Crystal, Space group, System, Method, Result, experimental value
WSr2O5, "C2, no. 5", -, HSE06, theoretical energy band gap 4.8 eV, "WSr2O5 (Pna21): band gap 4.0 eV (powder, UV-vis diffuse reflectance)"
GdRbO2, "R-3m, no. 166", -, LDA, theoretical energy band gap 2.7 eV, -
Al2Ga2In2AsSb5, "P1, no. 1", -, HSE06, ΔH_mix relative to Ga4Al2AsSb5 (C2) and In4Al2AsSb5 (C2) 8.536 meV per atom, -
LaKO2, "P63/mmc, no. 194", "Sr_K center, 1 in 8", r²SCAN, energy of substitution 0.3 eV, -